Computed values

PW91 predicts that AlGaSc2O6 [P-6m2] (-1.2% (0001) biaxial strain) has a volume per atom of 10.8 Å³/atom.
PBEsol gives Zr4CP4 [I4/mmm] a volume per atom of 23.6 Å³/atom.
PET-OMAD-S (machine-learned potential) gives Ta2CaSrO6 [Imm2] (-3.6% (001) biaxial strain) a volume per atom of 12.0 Å³/atom.
PBEsol gives ordered Sn0.25Si0.25Ge0.5 [R3m] (-1% (10-10) biaxial strain) a volume per atom of 24.5 Å³/atom.
PET-OMat-S (machine-learned potential) gives AuNaO2 [Cmcm] a volume per atom of 16.0 Å³/atom.
PET-OMAD-S (machine-learned potential) gives BiAg3 [P-6m2] a volume per atom of 20.4 Å³/atom.
MACE-MPA-0 (machine-learned potential) predicts that ordered Ta0.25Nb0.75O2 [C2/m] has a volume per atom of 12.2 Å³/atom.
PBE+D3 predicts that ordered In0.5Al0.5N [P3m1] (+0.5% (0001) biaxial strain) has a volume per atom of 13.1 Å³/atom.
PET-OMat-S (machine-learned potential) predicts that LiPt2In3 [R3m] has a volume per atom of 21.9 Å³/atom.
LDA predicts that Al2ZnGeO6 [P-6m2] has a volume per atom of 10.0 Å³/atom.
PET-MAD-S 1.6+D3(BJ) (machine-learned potential) predicts that 3R-MoS2 (-3% (0001) biaxial strain) has a volume per atom of 16.9 Å³/atom. In experiments on unstrained MoS2 (R3m), the volume is 17.61 Å³/atom (diffraction).
PBE predicts that Ni2PtCoSi4 [Pm] (+0.8% axial strain in the [100] direction) has a volume per atom of 12.9 Å³/atom.
PBE gives ordered FeHg0.5Cd0.5 [Fm-3m] (remark: not the ground state) a volume per atom of 16.7 Å³/atom.
LDA predicts that WTaS3Se [P3m1] has a volume per atom of 18.2 Å³/atom.
PBEsol gives Al2RuN3 [Pmmn] a volume per atom of 8.8 Å³/atom.
PBE predicts that ordered Sn0.25Ge0.75O2 [Cmmm] (-1.5% axial strain in the [001] direction) has a volume per atom of 10.4 Å³/atom.
PET-MAD-S 1.6 (machine-learned potential) gives Nb4TiHf2N7 [Imm2] a volume per atom of 10.9 Å³/atom.
PBEsol gives AlTi3N [Pm-3m] a volume per atom of 13.6 Å³/atom.
PET-OMAD-S (machine-learned potential) gives Si7Ge3Sn4 [R3m] a volume per atom of 24.2 Å³/atom.
r2SCAN+rVV10 gives Ge2InSbS5 [R3m] a volume per atom of 22.5 Å³/atom.
PBEsol gives AlGaIn2P4 [R3m] (under 1 GPa) a volume per atom of 22.5 Å³/atom.
LDA predicts that Al2Zr6CO [C2/m] has a volume per atom of 16.8 Å³/atom.
rigid-ion Morse (force field) predicts that TiMg2SiO6 [R3] (+2.4% axial strain in the [11-20] direction) has a volume per atom of 9.7 Å³/atom.
PBE predicts that WP [F-43m] has a volume per atom of 19.9 Å³/atom. As measured, WP (Pnma) has a volume of 14.39 Å³/atom (diffraction).
PET-OMAD-S (machine-learned potential) predicts that ZnMgSSe [P3m1] (at 1.5 GPa) has a volume per atom of 22.0 Å³/atom.
PBE predicts that ZrTi [Pm-3m] (at 5 GPa) has a volume per atom of 19.0 Å³/atom.
PET-MAD-S 1.6 (machine-learned potential) gives TiScH4 [R-3m] a volume per atom of 8.0 Å³/atom.
PET-MAD-S 1.6 (machine-learned potential) predicts that NiCoTiSi6 [P3m1] has a volume per atom of 13.9 Å³/atom.
PBEsol gives NiPdSi2 [Pmn21] a volume per atom of 13.3 Å³/atom.
WC gives rock-salt GaN a volume per atom of 9.6 Å³/atom. Experimentally, GaN (P63mc) has a volume of 11.52 Å³/atom (diffraction).
PBE predicts that WMo2N3 [P63/mmc] (at 5 GPa) has a volume per atom of 9.9 Å³/atom.
PBEsol predicts that zircon-type ScPO4 [I41/amd] (+1% biaxial strain in the (001) plane) has a volume per atom of 10.6 Å³/atom. Experiment gives unstrained ScPO4 (I41/amd) a volume of 10.50 Å³/atom (diffraction).